Simulation summary

[r²SCAN] Ag2ZnTiTe4 (I-4): mean atomic volume = 31 Å³ per atom
[PET-MAD-S 1.6 (machine-learned potential)] Bi2Ca2Sr2S (I4/mmm), -3% uniaxial strain along [001]: mean atomic volume = 34 Å³ per atom
[PET-OMat-S (machine-learned potential)] K3HCl2 (P-3m1), +0.75% uniaxial strain along [11-20]: mean atomic volume = 30 Å³ per atom
[PET-OMAD-S (machine-learned potential)] BeLiP (P4/nmm), -0.75% uniaxial strain along [001]: mean atomic volume = 13 Å³ per atom; vs experiment: unstrained BeLiP (P4/nmm): volume 13.15 Å³/atom (diffraction)
[PET-OMAD-S (machine-learned potential)] Ti2N2O (I4/mmm): mean atomic volume = 14 Å³ per atom
[vdW-DF2] Ag2AcBS4 (I222): mean atomic volume = 22 Å³ per atom
[PET-OMat-S (machine-learned potential)] CdHgTe2 (Pmc21): mean atomic volume = 37 Å³ per atom
[rVV10] eta-Hf3N2: mean atomic volume = 14 Å³ per atom